First-principles data

HgO (space group C2/c), zinc-on-mercury substitution, 1/18 substitution by r2SCAN+D4 → calculated largest energy gap near the Fermi level 1.557 eV, calculated highest occupied to lowest unoccupied eigenvalue gap 1.557 eV [measured: undoped HgO (Pnma): band gap = 2.15 eV (300 K)]
SeS2 (space group P1), iodine-on-sulfur substitution (site 1 of 4), 6.25% I doping by r2SCAN+D3(BJ) → calculated largest energy gap near the Fermi level 0.810 eV, calculated highest occupied to lowest unoccupied eigenvalue gap 0.810 eV
chalcopyrite CuBSe2, phosphorus-on-copper substitution, 1/8 substitution by HSE (remark: doubtful) → calculated largest energy gap near the Fermi level 1.633 eV
TiGe3O8 (space group P2/m), neutral germanium-on-titanium antisite, simulation box of 48 atoms by HISS → calculated largest energy gap near the Fermi level 4.283 eV, calculated highest occupied to lowest unoccupied eigenvalue gap 4.283 eV
CdTiO3 (space group Pmc21) by HSE → calculated largest energy gap near the Fermi level 3.961 eV, calculated highest occupied to lowest unoccupied eigenvalue gap 3.961 eV [measured: CdTiO3 (phase not stated): band gap = 2.8 eV]
thortveitite-type In2Si2O7, arsenic-on-oxygen substitution (site 3 of 3), 1/28 substitution by HISS → calculated largest energy gap near the Fermi level 2.601 eV, calculated highest occupied to lowest unoccupied eigenvalue gap 2.601 eV, net spin magnetization integrated over the cell 1 Bohr magnetons, largest local spin magnetic moment μ_spin 0.365 Bohr magnetons
Sn4SSe7, Bi substituting for Se (site 7 of 7) in a sheet, 1 in 21 by r2SCAN+rVV10 → calculated largest energy gap near the Fermi level 0.251 eV, calculated highest occupied to lowest unoccupied eigenvalue gap 0.000 eV
SnPb2SeTe2 (space group P3m1), neutral native tellurium interstitial, simulation box of 24 atoms by r²SCAN → calculated largest energy gap near the Fermi level 0.269 eV, calculated highest occupied to lowest unoccupied eigenvalue gap 0.269 eV
KHO (space group P21/c), rubidium-on-potassium substitution, 1/24 substitution by DD-RSH-CAM (remark: doubtful: the cells may differ in a second way, such as a distortion that only some of them made, so their differences needn't come from the stated change) → calculated largest energy gap near the Fermi level 8.449 eV, calculated highest occupied to lowest unoccupied eigenvalue gap 8.449 eV
Ge6S3SeTe2 (space group Pm) by HSE → calculated largest energy gap near the Fermi level 0.802 eV, calculated highest occupied to lowest unoccupied eigenvalue gap 0.802 eV
Al2Fe3Si3 (space group P-1) by HSE → calculated largest energy gap near the Fermi level 0.994 eV, calculated highest occupied to lowest unoccupied eigenvalue gap 0.994 eV [measured: band gap = 0.18 eV (polycrystal, Arrhenius plot of resistivity)]
AgAlO2 (space group Pna21) by MS2 → calculated largest energy gap near the Fermi level 0.874 eV, calculated highest occupied to lowest unoccupied eigenvalue gap 0.874 eV [measured: band gap = 2.95 eV (orthorhombic β)]